Calculated properties

TaSbO5 (Cc) was studied in the study of doping limits (r²SCAN+rVV10, against HSE06's band edges), where its p-type Fermi-level pinning energy above the valence-band maximum equals 1.46 eV and its n-type doping limit below the CBM equals 0.15 eV.

Ca10CoCr9O40 (I-4m2) was studied in r²SCAN+U, where its volume equals 13.6 Å³/atom.

CsThPa2O3N3 (C2/m) was studied in r²SCAN+rVV10, where its bulk modulus equals 86 GPa.

Mg16Hf15RuN32 (P-4m2) was studied in r²SCANh (remark: the magnetic order is undecided), where its magnetic moment per atom equals 0.03 μB per atom.

Within DFT (r2SCAN), Zr3Hf4SbO16 (P1) is found to have a volume of 11.6 Å³/atom.

Within DFT (r2SCAN), Cu2SiS3 (Imm2) (spin polarization neglected) is found to have a theoretical min. direct gap of 0.44 eV. When Cu2SiS3 (Cc) is measured, the band gap is 2.56 eV (powder).

Within r²SCAN+rVV10, Hf6CsSi6Sb4Te2 (I4/mmm) is found to have a formation enthalpy of -0.68 eV atom⁻¹.

RaHo2Th(OH)12 (P-6) was studied in DFT (r2SCAN) (remark: 4f levels left out), where its theoretical energy gap equals 4.26 eV.